{"compound": "ZnSiO3 ilmenite", "system": "ion: Zn, by: vacancy, directions: 1", "method": "r2SCAN (on a learned potential's structures, which DFT didn't relax again where its forces were small, with any size correction from that potential's own relaxations)", "zinc vacancy migration energy [eV]": 0.41}
{"compound": "ordered Sc0.5Al0.5N", "space_group": "No. 186", "method": "HSE", "calculated E_g (direct) [eV]": 4.64, "density ρ [g/cm³]": 3.68, "energy above the convex hull of competing phases [meV atom⁻¹]": 214}
{"compound": "LuKBr4", "space_group": "No. 13", "method": "HSE", "calculated E_g (direct) [eV]": 5.75}
{"compound": "tetragonal BiOI", "space_group": "No. 129", "method": "HSE06+D3", "average volume per atom [Å3/atom]": 23.2, "experiment": "volume 24.34 Å³/atom (295 K, diffraction)"}